DFT results

rVV10 run on PdCo2Ta4Se12 (space group C2/m), sheet, 2 ML finished: calculated energy gap = 0.0 eV
hybrid DFT (HSE06) run on ScSbO4 (space group P2_1/c), (001) facet, thickness t = 10.5 Å finished: calculated energy gap = 3.9 eV
evGW0@r²SCAN run on ordered Cs0.25Rb0.75BaAs0.5Sb0.5 (space group I4mm) finished: calculated energy gap = 1.6 eV
DFT (r2SCAN) run on AuBi (space group Fddd) finished: calculated energy gap = 0.0 eV
hybrid DFT (HSE06) run on TiCo2NiSi2 (space group Pmn21), (100) surface, 3.6 Å film finished: calculated energy gap = 0.4 eV
HSEsol run on Hf2O, (001) film, around 8 angstroms thick, outermost hafnium swapped out for titanium finished: calculated energy gap = 0.0 eV
hybrid DFT (HSE06) run on CoNi (space group Pnma), (010) facet, thickness t = 7.9 Å finished: calculated energy gap = 0.0 eV
HISS run on In8Se, (100) film, around 11 angstroms thick, outermost indium swapped out for aluminum finished: calculated energy gap = 0.0 eV
HSE03 run on C40 TiSi2 (space group P6222), (0001) surface, 6.5 Å film finished: calculated energy gap = 0.0 eV; vs observed: bulk TiSi2 (Fddd): band gap = 0 eV (a metal, no gap)
DFT (LDA) run on La2NiCuO6, (11-20) film, about 11 Å thick finished: calculated energy gap = 0.0 eV
BEEF-vdW run on Mg3ZnV2O8 (space group R-3m) finished: calculated energy gap = 0.0 eV
r²SCAN+rVV10 run on BeCdO2 (space group I-42d), (110) surface, 8.2 Å film finished: calculated energy gap = 2.1 eV
DFT (LDA) run on ScAgAs2, (101) film, ca. 11 Å thick, in the ordered crystal's own setting, outermost Ag sites occupied by Cd finished: calculated energy gap = 0.0 eV
r²SCAN+SOC run on Sr2Au (space group Pnnm) finished: calculated energy gap = 0.0 eV
hybrid DFT (HSE06) run on AgIrTe2 (space group R-3m) finished: calculated energy gap = 0.7 eV
hybrid DFT (HSE06) run on U2SbN2 (space group P-3m1), (11-20) facet, thickness t = 7.6 Å finished: calculated energy gap = 0.0 eV
hybrid DFT (HSE06) run on Ba3Ta2TiO9 (space group P-3m1) finished: calculated energy gap = 0.0 eV
MVS run on Ca2PtAu (space group Amm2), (010) surface, 3.9 Å film finished: calculated energy gap = 0.0 eV
HSE12s run on Sc2ZnAl2 (space group P4/mbm) finished: calculated energy gap = 0.0 eV
optB88-vdW run on La2Rh2In (space group P4/mbm) finished: calculated energy gap = 0.0 eV
DFT-PBEsol run on La4AgZn2Al (space group R-3m) finished: calculated energy gap = 0.0 eV
DFT (LDA) run on Li3MnPt4Sn4 (space group P-43m) (remark: not the ground state) finished: calculated energy gap = 0.0 eV
GAM run on Nb8Mo, (110) film, approximately 14 Å thick finished: calculated energy gap = 0.0 eV
mBEEF run on Sc6IrO12 (space group R-3) finished: calculated energy gap = 0.7 eV